Calculated properties

With r2SCAN, we obtain for the tin germanide SnGe [P-3m1] (+0.8% biaxial strain in the (0001) plane) a volume of 29.4 A^3/atom.
With PBEsol+SOC, we obtain for the strontium magnesium iodide Sr$_{2}$MgI$_{6}$ [C2/m] a theoretical band gap E$_{g}$ of 2.84 eV.
Calculations on the potassium sodium copper selenide KNaCu$_{2}$Se$_{2}$ [P-3m1] (-3% biaxial strain in the (0001) plane, other dimensions held) with mTASK yield a theoretical band gap E$_{g}$ of 1.78 eV.
Calculations on alpha-divanadium pentoxide [Pmmn] with HSE06+D3(BJ) yield a softest optical mode frequency at q = 0 (negative if unstable) of 67.19 cm-1.
Calculations on CoNiCuSn$_{2}$ intermetallic [P3m1] (-2% biaxial strain in the (11-20) plane) with CHGNet 0.3.0 (machine-learned potential) yield a softest optical mode frequency at q = 0 (negative if unstable) of 58.54 cm-1.
With LDA, we obtain for the rubidium sodium phosphide RbNa$_{2}$P [Fm-3m] a m$_{h}$* (harmonic average over directions) of 0.229 m0.
With PBEsol, we obtain for Ca$_{4}$La$_{4}$IrRu intermetallic [I4/mmm] (+1% biaxial strain in the (001) plane) an electronic density of states near the Fermi level (within about 0.2 eV) of 0.866 states/eV per atom, an energy difference ΔE with respect to the unstrained lattice of 1.656 meV/atom and a mean in-plane stress (negative in compression) of 0.859 GPa.
With r2SCAN+rVV10, we obtain for the manganese nickel telluride MnNiTe$_{4}$ [P2/m] a volume of 24.5 A^3/atom.
Calculations on Zr$_{4}$CoAg intermetallic [P4/mmm] with EAM (force field) (remark: without LO-TO splitting) yield a highest optical phonon frequency at Γ of 213 cm-1.
With PET-OMat-S (machine-learned potential), we obtain for Y2Ni2GeSi [P-6m2] a bulk modulus K of 85 GPa.
Calculations on Na$_{3}$TaSe$_{3}$S [Cm] with r2SCAN yield an E$_{f}$ of -1.19 eV atom⁻¹.
Calculations on Cu$_{2}$Ga$_{2}$SeS$_{3}$ [C2] with PBEsol yield a m$_{e}$* of 0.10 m0.
With PBEsol, we obtain for Ba$_{3}$Sr$_{3}$B$_{2}$P$_{2}$O$_{6}$ [P-6m2] a Hill shear modulus of 33.02 GPa, a Young's modulus (Voigt–Reuss–Hill average) of 82.31 GPa, a max. Γ phonon freq. (computed cell) of 1221 cm-1, a formation energy referenced to the P63/mmc phases of Sr$_{3}$BPO$_{3}$ and Ba$_{3}$BPO$_{3}$ of 14.82 meV/atom, a ν (Hill average) of 0.246 and a longitudinal acoustic velocity (polycrystalline average) of 4.725 km/s.
Calculations on Ba$_{2}$SrSc intermetallic [Pmmm] with TM yield an electronic density of states near the Fermi level (within about 0.2 eV) of 1.461 states/eV per atom and a mean carrier speed at the Fermi energy of 2.139 10⁵ m/s.
With LDA, we obtain for Lu3TlC [Pm-3m] (remark: without LO-TO splitting) a highest optical phonon frequency at Γ of 391 cm-1.
Calculations on Ga4S4TeSe [Imm2] with PBEsol yield a m$_{e}$* of 0.41 m0.
Calculations on ZrAgCuSn [F-43m] with rMS-RPBEl (remark: doubtful: it includes the strain energy of another functional's geometry) yield an E$_{f}$ of -0.13 eV atom⁻¹.
Calculations on LiZn$_{2}$GaAl intermetallic [I-4m2] with HSE06 yield a softest optical mode frequency at q = 0 (negative if unstable) of 92.24 cm-1.
With PBEsol, we obtain for NbNiAg intermetallic [P6$_{3}$/mmc] (remark: without LO-TO splitting) a highest optical phonon frequency at Γ of 248 cm-1.
Calculations on Sn$_{6}$STe$_{5}$ [P-3m1] (on the lattice of Pb6STe5) with MACE-MPA-0 (machine-learned potential) (remark: without LO-TO splitting) yield a highest optical phonon frequency at Γ of 174 cm-1.
With r2SCAN+D3(BJ), we obtain for the sodium indium rhodium chloride Na$_{2}$InRhCl$_{6}$ [R3] (on the lattice of Na2LiRhCl6) a theoretical band gap E$_{g}$ of 1.82 eV.
Calculations on the lithium barium copper antimonide LiBa$_{2}$CuSb$_{2}$ [P-6m2] with PET-MAD-S 1.6+D3(BJ) (machine-learned potential) yield a Hill shear modulus of 29.72 GPa, a Young's modulus (Voigt–Reuss–Hill average) of 71.32 GPa, a single-crystal elastic constant C11 of 83.53 GPa, a single-crystal elastic constant C12 of 20.65 GPa, a single-crystal elastic constant C13 of 21.06 GPa and a single-crystal elastic constant C33 of 65.65 GPa.
With r2SCAN, we obtain for CN [Pnnm] a cell parameter a of 3.937 Å, a b lattice parameter of 5.296 Å, a length of lattice vector c of 2.366 Å, a crystallographic density D$_{x}$ of 3.502 g/cm^3, a mean nearest-neighbour (NN) spacing of 1.428 Å and a d$_{min}$(N–first shell) of 1.428 Å. Measurements on CN (Pnnm) find a = 3.935 Å (single crystal, synchrotron single-crystal XRD, on the paper's own axes).
Calculations on GdRbO2 [R-3m] with r2SCAN yield a highest spin moment of any atom of 6.925 μB.